Computed values

| compound | symmetry | functional | result | measured |
|---|---|---|---|---|
| AgS₂Y | I4₁md, #109 | r²SCANh | calculated minimum direct band gap 3.20 eV; ρ 4.92 g cm⁻³; E_hull (compound itself excluded from the hull) 19 meV/atom | - |
| CIrV₃ | Pm3̄m, #221 | r²SCAN | bulk modulus 258 GPa | - |
| bismuth manganite (BiMnO₃) | R3, #146 | r²SCAN+U | highest magnetic moment on any atom 3.83 μB; spontaneous magnetization 0.75 T; absolute value of the spin polarization at EF 100 % | BiMnO3 (monoclinic perovskite, C2): ordered moment = 3.2 μB (for Mn, 20 K, neutron powder diffraction); BiMnO3 (monoclinic perovskite, C2/c): saturation moment per atom = 0.78 μB (ceramic, 5 K, magnetization) |
| Y3Pt4In4 | Immm | PBE | bulk modulus 100 GPa | - |
| CaNiSb | Pnma, #62 | r²SCAN | magnetic moment per atom 0.00 Bohr magnetons per atom | - |
| LaPdSi | P4/nmm, #129 | r²SCAN | formation energy -0.83 eV per atom | - |
| Mo₄O₁₂Rb | C2/m, #12 | r²SCAN+rVV10 | magnetic moment per atom 0.00 Bohr magnetons per atom | - |
| CPTa₂W | Cmcm, #63 | r²SCAN | bulk modulus 271 GPa | - |